| compound | symmetry | functional | remark | result | lab value |
|---|---|---|---|---|---|
| NaAsSe2 | Pbca | vdW-DF2 | - | lattice constant a 6.083 Å; lattice constant b 24.974 Å; lattice constant c 12.210 Å | a = 5.83, b = 24.27, c = 11.82 Å (diffraction, on the paper's own axes) |
| BaSnS2 | P2_1/c | rVV10 | - | lattice constant a 6.171 Å; lattice constant b 12.342 Å; lattice constant c 6.312 Å; cell angle β 95.75 degrees | a = 6.092, b = 12.162, c = 6.246 Å (monoclinic, P21/c setting, powder XRD, on the paper's own axes) |
| RuO2 | Pa-3 | LDA | - | lattice constant a 4.779 Å | a = 4.859 Å (time-of-flight neutron powder diffraction) |
| wolframite-type magnesium tungstate | - | PBEsol | - | lattice constant a 4.695 Å; lattice constant b 5.685 Å; lattice constant c 4.925 Å; cell angle β 90.58 degrees | a = 4.689, b = 5.675, c = 4.928 Å (wolframite, powder x-ray diffraction, on the paper's own axes) |
| CdI2-type cobalt(II) iodide | - | r2SCAN+D3 | D3 may have made this false | lattice constant a 4.018 Å; lattice constant c 6.606 Å | a = 3.96, c = 6.65 Å (CdI2 type) |
| tetragonal CeC2 | I4/mmm | revTPSS | - | lattice constant a 3.735 Å; lattice constant c 6.319 Å | a = 3.88, c = 6.49 Å (C11) |
| Ni4B3 | Pnma | r2SCAN | - | lattice constant a 11.835 Å; lattice constant b 2.981 Å; lattice constant c 6.512 Å | a = 11.954, b = 2.982, c = 6.568 Å (diffraction, on the paper's own axes) |
| cubic BaTiO3 | Pm-3m | r2SCAN0 | - | lattice constant a 3.967 Å | a = 4 Å (cubic perovskite, approximate) |
| TlTaS3 | Pnma | RPBE | it relaxed far from the starting structure | lattice constant a 10.798 Å; lattice constant b 3.564 Å; lattice constant c 16.019 Å | a = 9.228, b = 3.503, c = 14.209 Å (diffraction, on the paper's own axes) |
| D022 TaPd3 | I4/mmm | AM05 | - | lattice constant a 3.870 Å; lattice constant c 7.940 Å | a = 3.88, c = 7.978 Å (D022) |
| tetragonal tin monoxide | - | LAK | - | lattice constant a 3.851 Å; lattice constant c 5.571 Å | a = 3.81, c = 4.82 Å (B10 type) |
| half-Heusler titanium nickel tin | F-43m | PBE | - | lattice constant a 5.951 Å | a = 5.93 Å (half-Heusler, powder) |
| BaHgS2 | Pmc2_1 | r2SCAN+D3 | - | lattice constant a 4.218 Å; lattice constant b 14.378 Å; lattice constant c 7.344 Å | a = 4.217, b = 14.409, c = 7.335 Å (296 K, diffraction, on the paper's own axes) |
| Ag3CuS2 | I4_1/amd | r2SCAN+D3 | - | lattice constant a 8.133 Å; lattice constant c 12.705 Å | a = 8.648 Å (jalpaite, tetragonal I4_1/amd) |
| antifluorite lithium oxide | - | MS2 | - | lattice constant a 4.554 Å | a = 4.628 Å (antifluorite) |
| D022 TaAl3 | I4/mmm | OFR2 | - | lattice constant a 3.826 Å; lattice constant c 8.477 Å | a = 3.84, c = 8.56 Å (DO22) |
| cerium hexaboride | Pm-3m | BEEF-vdW | - | lattice constant a 4.132 Å | a = 4.141 Å (cubic hexaboride) |
| Li2B4O7 | I41cd | MS2 | - | lattice constant a 9.439 Å; lattice constant c 10.543 Å | a = 9.475, c = 10.283 Å (single crystal) |
| RbInS2 | C2/c | r2SCAN+rVV10 | - | lattice constant a 11.079 Å; lattice constant b 11.079 Å; lattice constant c 15.595 Å; cell angle β 100.26 degrees | a = 11.065, b = 11.064, c = 15.58 Å (single crystal, 153 K, single-crystal X-ray diffraction, on the paper's own axes) |
| MnP-type palladium monogermanide | Pnma | HSE06 | - | lattice constant a 5.770 Å; lattice constant b 3.559 Å; lattice constant c 6.232 Å | a = 5.8, b = 3.5 Å (powder, X-ray diffraction, on the paper's own axes) |
| PrNi | Cmcm | r2SCAN | - | lattice constant a 3.848 Å; lattice constant b 10.688 Å; lattice constant c 4.313 Å | a = 3.831, b = 10.543, c = 4.369 Å (diffraction, on the paper's own axes) |
| CdI2-type cobalt(II) bromide | - | r2SCAN+U+rVV10 | - | lattice constant a 3.745 Å; lattice constant c 6.101 Å | a = 3.69 Å |
| RbY(TeO3)2 | Pnma | r2SCAN+rVV10 | - | lattice constant a 13.610 Å; lattice constant b 6.070 Å; lattice constant c 8.387 Å | a = 13.728, b = 6.041, c = 8.632 Å (298 K, diffraction, on the paper's own axes) |
| EuF3 | Pnma | revPBE+D3 | - | lattice constant a 6.672 Å; lattice constant b 7.105 Å; lattice constant c 4.460 Å | a = 6.616, b = 7.013, c = 4.392 Å (diffraction, on the paper's own axes) |
| TlHgCl3 | Pnma | HSE06 | - | lattice constant a 9.880 Å; lattice constant b 4.493 Å; lattice constant c 14.254 Å | a = 9.16, b = 4.355, c = 14.04 Å (powder X-ray diffraction, on the paper's own axes) |
| LuNi | Pnma | PBEsol | - | lattice constant a 6.821 Å; lattice constant b 4.006 Å; lattice constant c 5.255 Å | - |
| Cs3Nb2AsSe11 | Cc | r2SCAN | - | lattice constant a 15.470 Å; lattice constant b 14.119 Å; lattice constant c 10.371 Å; cell angle β 97.72 degrees | - |
| cotunnite-type stannous chloride | - | r2SCAN | - | lattice constant a 8.043 Å; lattice constant b 4.296 Å; lattice constant c 9.655 Å | a = 7.793, b = 4.43, c = 9.207 Å (diffraction, on the paper's own axes) |
| Er-211 (Er211) | - | PBE+D3 | - | lattice constant a 12.066 Å; lattice constant b 5.621 Å; lattice constant c 7.092 Å | a = 12.142, b = 5.646, c = 7.107 Å (diffraction, on the paper's own axes) |
| hexavanadium tridecaoxide | C2/m | PBEsol | - | lattice constant a 11.782 Å; lattice constant b 3.659 Å; lattice constant c 10.040 Å; cell angle β 100.75 degrees | a = 11.922, b = 3.68, c = 10.138 Å (on the paper's own axes) |
| alpha-alumina | - | PBEsol | - | lattice constant a 4.774 Å; lattice constant c 13.014 Å | a = 4.758, c = 12.991 Å (sapphire, 298 K) |
| palladium | - | vdW-DF-cx | - | lattice constant a 3.885 Å | a = 3.89 Å (fcc, 298 K) |